DFT results

V2Hf2CN3 (C2/m) by PET-MAD-S 1.6 (machine-learned potential) => bulk elastic modulus 270 GPa
NiCoFeAl (I4/mmm) by DFT (PBE) => total magnetic moment per atom 1.05 μB/atom
NiRu3Si8 (Pm-3m) by PET-OMat-S (machine-learned potential) => volume 14.8 Å³ per atom
Bi2Te3, S substituting for Te (6-fold site) in a sheet, 1 in 21 by WC => EA 4.66 eV
Zn2BaAs2, (101) film, thickness ≈ 8 Å, indices referred to the ordered cell, Bi substituted for the outermost As by DFT (PBEsol) => calculated VBM–CBM gap 0.00 eV
ZrSiC2 (R3m), (11-20) face, 9.9 Å thin film by PBE+rVV10L => ionization energy 3.69 eV
B8N4As3P (R3m) by DFT (PBEsol) => formation energy -0.03 eV per atom
SnSSe (P3m1) by PBE+D3(BJ) => length of lattice vector a 3.751 Å, c-axis length 23.77 Å
B-Ta2O5 (C2/c) by MACE-MPA-0 (machine-learned potential) => formation energy -3.02 eV per atom; vs measured: Ta2O5 (phase not stated): formation enthalpy -2091.6 kJ/mol (298 K)
Sn3Si2CGe4 (Imm2), (100) surface, 6.0 Å film by PBE+D3(BJ) => near-Fermi-level density of states (DOS, window half-width ≈ 0.2 eV) 0.244 states/eV per atom
Ca2TiGeN4 (I-4) by DFT (PBEsol) => formation energy -1.09 eV per atom
WSSe (P-3m1), sheet, 1L by PBE+D3(BJ) (remark: doubtful) => ionization energy 5.73 eV
WSiGe (Pmmn), (010) face, 12.1 Å thin film by DFT (PBE) => near-Fermi-level density of states (DOS, window half-width ≈ 0.2 eV) 0.653 states/eV per atom
PbI2 (P42/mnm), (001) face, 4.7 Å thin film by HSE06@PBE => calculated lowest direct bandgap 3.287 eV; vs measured: bulk PbI2 (hexagonal, P-3m1): band gap 2.32 eV (298 K)
Al4N3P (P3m1) by DFT-LDA => calculated VBM–CBM gap 0.00 eV
Mn3CdTe4 (P-3m1) by DFT (PBE) (remark: not the ground state) => formation energy -0.10 eV per atom
ZrBr3 (P63/mcm) by PBE+D3(BJ) (remark: doubtful) => near-Fermi-level density of states (DOS, window half-width ≈ 0.4 eV) 0.294 states/eV per atom
Bi2O2Se (I4/mmm), (101) face, 7.4 Å thin film by DFT-LDA => surface energy σ 0.71 J m⁻²
AlLuO3 (R-3c) by DFT (PBE) => maximum zone-centre phonon frequency ω_max of the modelled cell 746.5 cm⁻¹
In2TlI3, sheet by DFT (PBE) => EA 2.66 eV
CoRh (R-3m), (10-10) face, 3.8 Å thin film by MACE-MPA-0 (machine-learned potential) => surface energy σ 2.18 J m⁻²
cristobalite-type GeO2 (P41212), (001) face, 9.1 Å thin film by SCAN => calculated VBM–CBM gap 2.23 eV; vs measured: bulk GeO2 (rutile, P42/mnm): band gap 4.68 eV (10 K, optical absorption)
NaKSb2O6 (R3), neutral Sb-site vacancy (site 1 of 2), periodic cell with 30 atoms by HSE06@PBE => calculated energy of the lowest unoccupied state relative to the highest occupied state 1.699 eV, net spin magnetic moment per cell 5 μB, largest atomic spin magnetic moment 0.532 μB
SnS2 (Fd-3m), (001) surface, 10.4 Å film by HSE06@PBE => EA 4.82 eV; vs measured: SnS2 (2H polytype, hexagonal layered, P-3m1): electron affinity 4.16 eV (single crystal, (001) face, 300 K, IPES and XPS secondary electron cut-off)